Zr2BiTe in P-6m2 / DFT-r2SCAN / maximum magnetic moment on an individual atom 0.16 Bohr magnetons / saturation magnetization 0.08 T / abs(P(E_F)) 70 % / E(lowest non-FM order) − E(FM) 6 meV per magnetic atom
KMn2F6 in Fd-3m / DFT-PBE / maximum magnetic moment on an individual atom 3.76 Bohr magnetons / saturation magnetization 0.70 T / abs(P(E_F)) 100 % / E(lowest non-FM order) − E(FM) 8 meV per magnetic atom
RbLiMn2P2 in P-3m1 / r2SCAN+rVV10 / maximum magnetic moment on an individual atom 3.82 Bohr magnetons / saturation magnetization 0.00 T / E(lowest non-FM order) − E(FM) -367 meV per magnetic atom
CsFeO2 in I-42d / DFT-PBE / maximum magnetic moment on an individual atom 3.18 Bohr magnetons / saturation magnetization 0.00 T / E(lowest non-FM order) − E(FM) -676 meV per magnetic atom [measured: CsFeO2 (Pbca): ordered moment 3.9 μB (for Fe, neutron powder diffraction)]
Cs2AlVF6 in I4/mmm / DFT-r2SCAN / maximum magnetic moment on an individual atom 2.56 Bohr magnetons / saturation magnetization 0.27 T / E(lowest non-FM order) − E(FM) 0.0 meV per magnetic atom
CsCuF4 in P4/mbm / DFT-r2SCAN / maximum magnetic moment on an individual atom 1.06 Bohr magnetons / saturation magnetization 0.00 T / E(lowest non-FM order) − E(FM) -268.9 meV per magnetic atom
FeOBr in Pmmn / r2SCAN+U / maximum magnetic moment on an individual atom 3.86 Bohr magnetons / saturation magnetization 0.00 T / E(lowest non-FM order) − E(FM) -103 meV per magnetic atom
Ce2Mn2Fe15 in R-3m / DFT-PBE / maximum magnetic moment on an individual atom 2.57 Bohr magnetons / saturation magnetization 1.25 T / abs(P(E_F)) 3 %
KNaCo2O4 in I-4 / DFT-r2SCAN / maximum magnetic moment on an individual atom 2.60 Bohr magnetons / saturation magnetization 0.00 T / E(lowest non-FM order) − E(FM) -139 meV per magnetic atom
Co5Pd in P4/nmm / DFT-r2SCAN (remark: the magnetic order is undecided) / maximum magnetic moment on an individual atom 2.13 Bohr magnetons / saturation magnetization 1.66 T / abs(P(E_F)) 71 % / E(lowest non-FM order) − E(FM) 3 meV per magnetic atom
Na3Cd2OsO6 in C2/m / DFT-r2SCAN / maximum magnetic moment on an individual atom 1.42 Bohr magnetons / saturation magnetization 0.00 T / E(lowest non-FM order) − E(FM) -51 meV per magnetic atom
Cr2Nb4O13 in Cm / r2SCAN+U / maximum magnetic moment on an individual atom 2.35 Bohr magnetons / saturation magnetization 0.00 T / E(lowest non-FM order) − E(FM) -2 meV per magnetic atom
Co5B2P in I4/mcm / DFT-PBEsol / maximum magnetic moment on an individual atom 0.51 Bohr magnetons / saturation magnetization 0.30 T / abs(P(E_F)) 50 % / E(lowest non-FM order) − E(FM) 6 meV per magnetic atom
CeAl2Si2 in P-3m1 / DFT-r2SCAN / maximum magnetic moment on an individual atom 0.99 Bohr magnetons / saturation magnetization 0.12 T / abs(P(E_F)) 30 % / E(lowest non-FM order) − E(FM) 5 meV per magnetic atom
Ni2TiS3 in P63/mmc / r2SCAN+rVV10 / maximum magnetic moment on an individual atom 1.02 Bohr magnetons / saturation magnetization 0.00 T / abs(P(E_F)) 0.0 %
CoWN2 in R3m / DFT-r2SCAN / maximum magnetic moment on an individual atom 2.32 Bohr magnetons / saturation magnetization 0.00 T / E(lowest non-FM order) − E(FM) -36 meV per magnetic atom
NiAs-type MnSe / DFT-r2SCAN / maximum magnetic moment on an individual atom 4.33 Bohr magnetons / saturation magnetization 0.00 T / E(lowest non-FM order) − E(FM) -179 meV per magnetic atom
La3PI2 in P3m1 / r2SCAN+rVV10 / maximum magnetic moment on an individual atom 0.26 Bohr magnetons / saturation magnetization 0.00 T / abs(P(E_F)) 0.0 % / E(lowest non-FM order) − E(FM) -18 meV per magnetic atom
La4Mn2Fe2O11 in P1 / DFT-r2SCAN / maximum magnetic moment on an individual atom 3.55 Bohr magnetons / saturation magnetization 0.00 T / abs(P(E_F)) 0.0 % / E(lowest non-FM order) − E(FM) -53 meV per magnetic atom
Ba4Cr2WMoO12 in R-3m / r2SCAN+U / maximum magnetic moment on an individual atom 2.34 Bohr magnetons / saturation magnetization 0.00 T / E(lowest non-FM order) − E(FM) -109 meV per magnetic atom
Mn3WO6 in R3 / DFT-r2SCAN / maximum magnetic moment on an individual atom 4.09 Bohr magnetons / saturation magnetization 0.00 T / E(lowest non-FM order) − E(FM) -64 meV per magnetic atom [measured: ordered moment 4.4 μB (Ni3TeO6-type, for Mn, 5 K, neutron powder diffraction)]
Ti6O11 in C2/m / r2SCAN+U (remark: the magnetic order is undecided) / maximum magnetic moment on an individual atom 0.36 Bohr magnetons / saturation magnetization 0.11 T / abs(P(E_F)) 100 % / E(lowest non-FM order) − E(FM) 0.4 meV per magnetic atom
CoH in P63mc / DFT-r2SCAN / maximum magnetic moment on an individual atom 1.51 Bohr magnetons / saturation magnetization 1.35 T / abs(P(E_F)) 64 % / E(lowest non-FM order) − E(FM) 17 meV per magnetic atom [measured: CoH (Fm-3m): ordered moment 1.3 μB (powder, for Co)]
BaYCuFeO5 in P4/nmm / DFT-r2SCAN / maximum magnetic moment on an individual atom 3.53 Bohr magnetons / saturation magnetization 0.00 T / E(lowest non-FM order) − E(FM) -14 meV per magnetic atom
Heusler Ni2MnSn in Fm-3m / DFT-r2SCAN / maximum magnetic moment on an individual atom 3.84 Bohr magnetons / saturation magnetization 0.95 T / abs(P(E_F)) 22 % / E(lowest non-FM order) − E(FM) 83 meV per magnetic atom [measured: saturation magnetisation 0.754 T (full Heusler, approximate value)]
CoFeO(AsO4) in C2/c / DFT-HSE06 / maximum magnetic moment on an individual atom 4.00 Bohr magnetons / saturation magnetization 0.00 T / E(lowest non-FM order) − E(FM) -58 meV per magnetic atom
NpCu2Ge2 in I4/mmm / DFT-PBE / maximum magnetic moment on an individual atom 3.68 Bohr magnetons / saturation magnetization 0.00 T / abs(P(E_F)) 0.0 % / E(lowest non-FM order) − E(FM) -4 meV per magnetic atom [measured: ordered moment 1.2 μB (ThCr2Si2 type, for Np)]
LaGd4N5 in R-3m / DFT-r2SCAN / maximum magnetic moment on an individual atom 6.93 Bohr magnetons / saturation magnetization 2.04 T / abs(P(E_F)) 100 % / E(lowest non-FM order) − E(FM) 1 meV per magnetic atom
PtIrF8 in C2 / DFT-PBE / maximum magnetic moment on an individual atom 0.43 Bohr magnetons / saturation magnetization 0.08 T / abs(P(E_F)) 100 % / E(lowest non-FM order) − E(FM) 1 meV per magnetic atom
VBO3 in C2/c / DFT-PBE / maximum magnetic moment on an individual atom 1.45 Bohr magnetons / saturation magnetization 0.00 T / E(lowest non-FM order) − E(FM) -17 meV per magnetic atom [measured: VBO3 (R-3c): net moment 0.362 μB/atom (from static magnetisation)]
V2O3F in Pc / r2SCAN+U / maximum magnetic moment on an individual atom 1.44 Bohr magnetons / saturation magnetization 0.57 T / E(lowest non-FM order) − E(FM) 10.1 meV per magnetic atom
Al3VO6 in R-3 / DFT-PBE / maximum magnetic moment on an individual atom 1.35 Bohr magnetons / saturation magnetization 0.00 T / E(lowest non-FM order) − E(FM) -79 meV per magnetic atom